Calculated properties

PBE run on B1 CZr finished: volume = 13.1 Å³/atom; vs lab value: volume = 12.98 Å³/atom (298 K, diffraction)
PBEsol run on HfSi₄W₂Zr (Pm) finished: volume = 15.5 Å³/atom
PET-OMat-S+D3(BJ) (machine-learned potential) run on PtS₄Sn (C2/m) finished: volume = 20.7 Å³/atom
PBE run on ordered Mg₂Si₀.₅Ge₀.₅ (P4/mmm) finished: volume = 21.7 Å³/atom